First-principles data

With DFT (r2SCAN), we obtain for PbMgSn2SeS3 in Cm (on the lattice of PbCdSn2SeS3) a calculated smallest direct gap of 1.078 eV. Calculations on Ca6In2O in Fm-3m (+2% biaxial strain in the (110) plane, other dimensions held) with r2SCAN+D3(BJ)-ATM yield a calculated band gap of 0.00 eV. Calculations on TiPt2Se6 in C2/m (on the lattice of ZrPt2Se6) with hybrid DFT (HSE06) yield a calculated smallest direct gap of 0.899 eV. Calculations on barium erbium niobate in Fm-3m with DFT-PBEsol yield a magnetic moment of 0.30 μB per atom. With hybrid DFT (HSE06), we obtain for Ga4Al3As3Sb4 in R3m (on the lattice of Ga4Al3P3Sb4) a calculated smallest direct gap of 0.386 eV. With hybrid DFT (HSE06), we obtain for GaAl2Sb3 in P3m1 a volume of 29.2 Å³ per atom. Calculations on Pb3Si3N8 in P-6 with WC yield a calculated smallest direct gap of 0.193 eV. With DFT (r2SCAN), we obtain for Ti2PtAl3 in R-3m a calculated band gap of 0.00 eV. With hybrid DFT (HSE06), we obtain for VCoNiSi3 in R3m (+2.25% uniaxial strain along [1-100]) an onset of strong absorption (10 per μm) of 1.512 eV, a reflectance at 589 nm of 53.40 %, a refractive index at 589 nm of 4.918, an extinction coefficient at 589 nm of 2.681, a refractive index at 193 nm of 1.935 and an extinction coefficient at 193 nm of 2.662. With DFT (r2SCAN), we obtain for Sn2GeTe6 in R-3 (remark: doubtful: it includes the strain energy of another functional's geometry) a formation energy of -0.05 eV per atom. With PET-OMat-S (machine-learned potential), we obtain for Ti2VIr2CoAl2 in I-4 a formation energy of -0.69 eV per atom. Calculations on PdNbSe in P213 with DFT (r2SCAN) yield a volume of 19.3 Å³ per atom. Calculations on lead in I4/mmm with DFT-PBEsol yield a volume of 30.0 Å³ per atom. Experimentally, Pb (Fm-3m) has a volume of 30.33 Å³/atom (diffraction). With DFT (r2SCAN), we obtain for InGaBi2 in Amm2 (remark: doubtful: it includes the strain energy of another functional's geometry) a formation energy of -0.04 eV per atom. With B1WC, we obtain for CdCoAl4O8 in F-43m a calculated band gap of 3.98 eV. With hybrid DFT (HSE06), we obtain for Y3FeMg5 in P-62m (remark: not the ground state) a formation energy of 0.01 eV per atom.